DFT results

We ran HSE on monoclinic Ta2Zn2O7 (space group #12) and found that its calculated bandgap is 5.13 eV.
When Zn2Ti3O8 (space group P4332) is calculated with HSE, the calculated bandgap is 4.49 eV.
When alpha-NaFeO2 (space group R-3m) is calculated with r2SCAN+U+rVV10, the calculated bandgap is 1.92 eV.
We ran HSEsol on MgBe2F6 (space group C2) and found that its calculated bandgap is 9.66 eV.
When BaCdTe2 (space group I4/mcm) is calculated with G0W0 with spin-orbit coupling, the calculated bandgap is 1.88 eV.
Experimentally, KTaO3 (Pm-3m) has a band gap of 3.5 eV (powder, diffuse reflectance). We ran an optimally tuned hybrid with spin-orbit coupling on perovskite KTO and found that its calculated bandgap is 3.94 eV.
We ran r2SCANh on CaCoSc2SbI4 (space group R3m) and found that its calculated bandgap is 1.43 eV.
When rhombohedral SnBa3Te4 (space group #160) is calculated with HSE, the calculated bandgap is 1.59 eV.
Measurements on In2Ag2SiS6 (Cc) find a band gap of 2.41 eV (monoclinic). When monoclinic In2Ag2SiS6 (space group #9) is calculated with HSE, the calculated bandgap is 2.09 eV.
When tetragonal V2Ba4O8Te (space group #122) is calculated with r²SCAN, the calculated bandgap is 2.37 eV.
When orthorhombic ordered Hf1.5Zr2.5N (space group #72) is calculated with r²SCAN, the calculated bandgap is 0.00 eV.
When La2YTaO5Se2 (space group Cmcm) is calculated with HSE, the calculated bandgap is 2.75 eV.
When tetragonal SnMgLiNaSe4 (space group #82) is calculated with HSE, the calculated bandgap is 2.95 eV.
As measured, SiSe2 (phase not stated) has a band gap of 2.4 eV. We ran HSE06+D3 on monoclinic silicon diselenide (space group #14) and found that its calculated bandgap is 3.01 eV.
We ran DD-r2SCANH with spin-orbit coupling on Li2Ba2SrCaSi2N6 (space group Cc) and found that its calculated bandgap is 3.55 eV.
When hexagonal BeKAs (space group #194) is calculated with G0W0 with spin-orbit coupling, the calculated bandgap is 2.17 eV.